Calculated properties

According to r²SCAN-L, Rh3Al in Pmmn has a calculated bandgap energy of 0.00 eV.
At the MS1 level, the (100) surface of Al2PAs in Pmn21 (3.9 Å film) (remark: doubtful: it includes the strain energy of another functional's geometry) shows a surface energy of 0.72 J m-2.
According to LDA, HgSnSe2 in R3m, rhombohedral has a modulus of rigidity (Hill average) of 10.03 GPa, a polycrystalline Young's modulus (Hill) of 26.82 GPa, a single-crystal elastic constant C11 of 46.82 GPa, a single-crystal elastic constant C12 of 21.12 GPa and a single-crystal elastic constant C13 of 18.35 GPa.
According to GGA-PBEsol, Cl substituting for O (site 4 of 5) in RbLaW2O8 in C2/m (1 in 16) (remark: doubtful: two programs disagree under PBEsol) has a largest local spin magnetic moment μ_spin of 0.322 μ_B.
According to HISS, a 2D sheet of Re2SSeTe2 (remark: doubtful: the cell isn't fully relaxed) has a calculated maximum bandgap in the neighbourhood of the Fermi energy of 1.903 eV and a calculated energy gap between occupied and unoccupied states of 1.903 eV.
According to GGA-PBEsol, Ni8Pt4CoMn in P-1, triclinic has a density of 13.41 g cm⁻³, an average nearest-neighbour interatomic distance of 2.487 Å, a lattice parameter a of 4.442 Å, a lattice parameter b of 5.251 Å, a c lattice constant of 8.041 Å and a Co–neighbour distance averaged over the 12 closest atoms of 2.622 Å.
At the GGA-PBEsol level, the As_Se defect (site 1 of 8) in TlSbSe2 in P1, triclinic (1 out of 16) shows a lattice parameter a of 4.059 Å, a lattice parameter b of 8.970 Å, a c lattice constant of 12.47 Å, an average distance from the dopant atom to the nearest neighboring atom of 2.688 Å and a relative change in mean atomic volume of -0.902 %.
According to r²SCAN, alpha-LaS2 has a cell volume per atom of 23.3 Å³/atom. As measured, LaS2 (Pnma) has a volume of 22.93 Å³/atom (diffraction).
According to vdW-DF3-opt1, ZrTiSe4 in P2/m has an average DOS within approximately ±0.4 eV of the Fermi level of 0.288 states/eV per atom.
According to HSE, the C_N defect (site 1 of 3) in Nb5ZrN6 in P-6m2, hexagonal (1 out of 24) (remark: doubtful: it includes the strain energy of another functional's geometry) has a substitution energy of 1.46 eV.
At the r²SCAN level, PbY2Te4 in P-1, triclinic shows a calculated maximum bandgap in the neighbourhood of the Fermi energy of 0.928 eV and a calculated energy gap between occupied and unoccupied states of 0.928 eV.
According to r²SCAN, the Ni2HfTe3 (001) surface in C2/m, monoclinic (14.2 Å thin film) has an average DOS within approximately ±0.2 eV of the Fermi level of 0.848 states/eV per atom.